With PBEsol, we obtain for MnFePtPd (Pmmm) (lattice fixed to that of MnFePtNi) a near-Fermi-level density of states (DOS, window half-width ≈ 0.2 eV) of 1.111 states/eV per atom, an average electron speed at the Fermi level of 3.190 10⁵ m/s, a spin polarisation of the electronic states near the Fermi level of 35.09 % and a maximum spin magnetic moment on a single atom of 2.543 μB.
Calculations on LiAsSe2 (Cc) with r²SCAN yield a reciprocal of the direction-averaged inverse hole effective mass of 0.586 m_0.
With PBEsol, we obtain for Ag₃Au₃Sn₂ (R3̄m) (lattice fixed to that of Ag₃Cu₃Sn₂) a near-Fermi-level density of states (DOS, window half-width ≈ 0.2 eV) of 0.220 states/eV per atom.
Calculations on cubic AlN (F4̄3m) ((111) biaxial strain, ε = +2%) with PBEsol yield a volume per atom of 10.8 Å^3/atom. In the lab, unstrained AlN (P63mc) shows a volume of 10.43 Å³/atom (diffraction).
Calculations on Si3C5 (P-43m) with PBEsol (remark: without LO-TO splitting) yield a highest Γ-point phonon frequency of 889 cm-1.
Calculations on a sheet of VOBr (lattice fixed to that of TiOBr) with PBEsol yield a near-Fermi-level density of states (DOS, window half-width ≈ 0.2 eV) of 0.884 states/eV per atom and a spin polarisation of the electronic states near the Fermi level of 99.55 %.
With PBE, we obtain for Pb4SSeTe2 (C2/m) a volume per atom of 31.8 Å^3/atom.
Calculations on a sheet of PbSn₃O₄ with PW91 (remark: doubtful) yield an IP of 4.71 eV.